| Crystal | Symmetry | System | Method | Remark | Result | expt. |
|---|---|---|---|---|---|---|
| ScInN2 | Cm | -2.4% uniaxial strain along [100] | PBEsol | doubtful | electron effective mass m* 0.34 m₀ | - |
| intermetallic Ir<sub>3</sub>Co<sub>7</sub> | P3m1 | -0.5% biaxial strain in the (0001) plane | PBEsol | - | magnetization M 1.13 μ_B/atom | - |
| calcium ruthenium zirconium oxide CaRu<sub>2</sub>ZrO<sub>6</sub> | R32 | at 5 GPa | r2SCAN | - | magnetization M 0.20 μ_B/atom | - |
| anhydrite (CaSO4) | Cmcm | -1.6% biaxial strain in the (001) plane | PBEsol | - | static dielectric constant κ 6.7 | unstrained CaSO4 (Cmcm): static permittivity 5.66 |
| AuCu3-type ScPd<sub>3</sub> | - | - | PBE | without LO-TO splitting | maximum zone-center phonon frequency (no LO-TO splitting) 199 cm^-1 | - |
| CuSbOSe | R3m | - | PBEsol | - | minimum optical phonon frequency ω<sub>min</sub> at the Γ point (imaginary modes negative) 41.74 cm^-1 | - |
| zirconium titanium niobium nitride Zr<sub>4</sub>Ti<sub>2</sub>NbN<sub>7</sub> | R-3m | - | MACE-MPA-0 (machine-learned potential) | - | V/N 11.3 Å³ per atom | - |
| yttrium lutetium tantalum oxide YLuTa<sub>2</sub>O<sub>8</sub> | C2 | - | PBE | - | directionally averaged hole effective mass (harmonic mean) 1.855 m₀ | - |
| Ge7C | P3m1 | - | SCAN | doubtful: it includes the strain energy of another functional's geometry | ΔH<sub>f</sub> 0.36 eV atom⁻¹ | - |
| Bi3SbSe3Te3 | Cm | - | PBE | doubtful: the gap is so narrow that the bands may be crossed or inverted | theoretical lowest direct band-gap energy E<sub>dir</sub> 0.088 eV | - |
| Si2CO6 | C222 | - | SevenNet-0+D3(BJ) (machine-learned potential) | without LO-TO splitting | maximum zone-center phonon frequency (no LO-TO splitting) 1240 cm^-1 | - |
| lead zirconium oxide PbZrO<sub>3</sub> | P4mm | +0.75% biaxial strain in the (001) plane | MACE-MPA-0 (machine-learned potential) | - | V/N 15.3 Å³ per atom | unstrained PbZrO3 (Pbam): volume 14.25 Å³/atom (300 K, diffraction) |